Simulation summary

Compound; Space group; System; Method; Remark; Result; measured
alpha-vanadia; Pmmn, No. 59; -1.5% (100) biaxial strain; SevenNet-0 (machine-learned potential); doubtful: it relaxed to a cell whose proportions differ from the given one's by over 8%; V/N 14.1 Å3/atom; unstrained V2O5 (Pmmn): volume 12.91 Å³/atom (diffraction)
CuAu-ordered InAlAs2; P-4m2; -; PET-OMat-S (machine-learned potential); -; bulk modulus B 57 GPa; -
Sc3GaN4; Fmmm, No. 69; -; PET-OMat-S (machine-learned potential); -; V/N 11.2 Å3/atom; -
TaNb7N8; Pmm2, No. 25; +3% [010] uniaxial strain; DFT (PBEsol); -; "DOS near EF (about ±0.4 eV) 0.191 states/eV per atom; strain energy per atom 15.94 meV/atom; uniaxial stress σ (positive in tension) 16.74 GPa"; -
Zn6SSe4Te; P3m1, No. 156; -; PET-OMat-S (machine-learned potential); without LO-TO splitting; ω_max(Γ) 299 cm⁻¹; -
In3Li5O4; P2; -; vdW-DF-cx; doubtful: it includes the strain energy of another functional's geometry; E_f -1.34 eV/atom; -
WMo3S8; P-6m2, No. 187; +1% (0001) biaxial strain; PET-OMat-S+D3(BJ) (machine-learned potential); -; V/N 17.8 Å3/atom; -
Mo2SSe3; P-3m1, No. 164; P-3m1-ordered, unlike-pair fraction 5%; r²SCAN+rVV10; -; energy relative to the ordered P3m1 structure 1.112 meV/atom; -
CaCl2; Fm-3m; +2.25% shear strain between [110] and [001]; SCAN; -; "strain energy per atom -0.329 meV/atom; σ_shear 0.137 GPa"; -
ferroelectric lithium tantalate; R3c, No. 161; -1.6% [0001] uniaxial strain; PET-OMat-S (machine-learned potential); -; V/N 10.8 Å3/atom; unstrained LiTaO3 (R3c): volume 10.57 Å³/atom (293 K, diffraction)
Sn2GeSeTe2; P3m1, No. 156; -; DFT (PBE); -; theoretical energy band gap 0.37 eV; -
GeSi3O8; C2, No. 5; at a pressure of 8 GPa; SevenNet-l3i5 (machine-learned potential); -; V/N 11.8 Å3/atom; -